Simulation summary

crystal	space group	theory	bulk modulus [GPa]	lab value
NbP	I41md	AM05	206	bulk modulus 207 GPa (synchrotron XRD in a diamond anvil cell)